Calculated properties

[DFT-PBEsol] orthorhombic AIS: volume = 23.9 Å3/atom [experimental value: volume 24.22 Å³/atom (diffraction)]
[SCAN] tetragonal YCrO4 (yttrium chromate(V)) [I4_1/a], -1% biaxial strain in the (001) plane: net magnetization = 0.17 μ_B/atom
[DFT-r2SCAN] rutile-type zirconium dioxide: volume = 12.9 Å3/atom [experimental value: ZrO2 (P21/c): volume 11.72 Å³/atom (diffraction)]
[DFT-PBEsol] Zn2PBr, sheet (remark: doubtful): ionization potential (IP) = 4.29 eV
[DFT (LDA)] tetragonal Sr2TiMnO6 [P4/mmm], P4/mmm order with 67% unlike pairs: net magnetization = 0.30 μ_B/atom
[rSCAN] orthorhombic MoFePt2 [Pmmm] (remark: doubtful: it includes the strain energy of another functional's geometry): E_f = -0.27 eV atom⁻¹
[PET-MAD-S 1.6 (machine-learned potential)] magnesite (magnesium carbonate): frequency of the lowest Γ-point optical mode (negative values denote imaginary frequencies) = 211.9 cm-1
[DFT-PBEsol] Ba2ZrGeO6 [Amm2], on the lattice of Pb2ZrGeO6: hole conductivity effective mass (directional harmonic mean) = 1.825 m₀, shear modulus (VRH average) = 76.94 GPa, E_VRH = 193.1 GPa, Poisson's ratio (Hill) = 0.255, longitudinal sound velocity vl (polycrystalline) = 5.961 km/s
[PET-MAD-S 1.6 (machine-learned potential)] NbAl5 [P6322], -0.8% uniaxial strain along [0001] (remark: without LO-TO splitting): ω_max(Γ) = 369 cm-1
[DFT-r2SCAN] KAgGeS3 [P21]: density ρ = 3.449 g/cm³, average nearest-neighbor distance ⟨dNN⟩ = 2.407 Å, cell length b = 6.027 Å, lattice parameter c = 7.536 Å, conventional unit cell angle β = 108.5 °, ⟨dNN⟩ (K site, 4-fold coordination) = 3.296 Å
[DFT-PBEsol] tetragonal Al3PAs2 [I-4m2]: elastic stiffness constant C13 = 58.25 GPa, elastic stiffness constant C33 = 113.4 GPa, elastic stiffness constant C44 = 53.67 GPa, Poisson's ratio (Hill) = 0.272, calculated Vickers hardness (empirical relation) = 6.259 GPa, longitudinal sound velocity vl (polycrystalline) = 6.348 km/s
[LAK] rhombohedral ordered Zr0.5Ti0.5S2 [R-3m] (remark: doubtful: it includes the strain energy of another functional's geometry): E_f = -1.23 eV atom⁻¹
[rigid-ion Morse (force field)] orthorhombic ZrSi2O6 [C222], -1.2% biaxial strain in the (001) plane: strain energy = 1.377 meV per atom, mean biaxial stress (tension positive) = -1.033 GPa
[DFT-PBE] tetragonal CsPbClBr2 [P4/mmm], at 0.5 GPa: a-axis length = 5.971 Å, lattice parameter c = 5.656 Å, density ρ = 4.408 g/cm³, average nearest-neighbor distance ⟨dNN⟩ = 3.148 Å, shortest bond length from Pb to its first coordination sphere = 2.828 Å, distance from Pb to its farthest first-shell neighbor = 2.986 Å
[SevenNet-l3i5 (machine-learned potential)] MnCoNiGe [F-43m]: volume = 11.9 Å3/atom
[DFT (LDA)] cubic GaCu3 [Pm-3m]: theoretical band gap = 0.00 eV